DFT results

Compound & Symmetry & Case & Method & Remark & Result & lab value \\
\hline
Ru$_{2}$CoAl$_{3}$ & Pmmm, #47 & - & DFT-PBE & - & Hill-averaged shear modulus G$_{H}$ 107.8 GPa; Young's modulus E in the Hill approximation 272.8 GPa & - \\
MgCd$_{2}$HgTe$_{4}$ & Pm, #6 & +3.38% [010]/[100] shear strain & GLLB-SC & - & calculated E$_{g}$ (direct) 1.205 eV & - \\
rock-salt cadmium(II) sulfide & Fm$\bar{3}$m, #225 & - & AM05 & without LO-TO splitting & highest optical phonon frequency at Γ 140 cm^-1 & CdS (F-43m): highest zone-centre phonon = 246 cm⁻¹ (film, 4.1 nm, 100 K, in situ resonant Raman) \\
Ni3Au3Sn2 & Amm2 & - & DFT-PBEsol & - & volume per atom 16 Å³/atom & - \\